DFT results

According to r2SCAN meta-GGA, HfMo2B2 (P4/mbm) has a mean atomic volume of 12.2 A^3/atom.
At the r2SCAN+rVV10 level, MgFeGe (P4/nmm) shows a mean atomic volume of 15.8 A^3/atom.
According to HSE06+D3, NaLiS (P4/nmm) has a mean atomic volume of 16.0 A^3/atom.
At the r2SCAN meta-GGA level, MgNi3Si2 (P63/mmc) shows a mean atomic volume of 12.2 A^3/atom.
At the r2SCAN meta-GGA level, ScHfSb (P4/nmm) shows a mean atomic volume of 22.8 A^3/atom.
According to r2SCAN+U, Mg3Nb6O11 (P-3m1) has a mean atomic volume of 11.8 A^3/atom. Experimentally, it has a volume of 11.80 Å³/atom (diffraction).
At the r2SCAN+rVV10 level, InPbBi (Pnma) shows a mean atomic volume of 30.4 A^3/atom.
According to r2SCAN meta-GGA, NbPd7 (Cmmm) has a mean atomic volume of 15.1 A^3/atom.
According to r2SCAN+rVV10, Sr3AsP2 (P-62m) has a mean atomic volume of 29.0 A^3/atom.
According to r2SCAN meta-GGA, Ti4TaOs (P3m1) has a mean atomic volume of 16.2 A^3/atom.
At the r2SCAN+rVV10 level, Hf3C2As (P63/mmc) shows a mean atomic volume of 14.6 A^3/atom.
At the r2SCAN+rVV10 level, MgGa2SnN4 (Pc) shows a mean atomic volume of 12.5 A^3/atom.